compound, symmetry, theory, calculated maximum bandgap in the neighbourhood of the Fermi energy [eV], calculated electronic gap between occupied and empty levels [eV], expt.
Pb2SeTe, "Pmmn, No. 59", AM05, 0.485, 0.485, "PbSe0.5Te0.5 (alloy, Fm-3m): band gap 0.3 eV (300 K, optical gap)"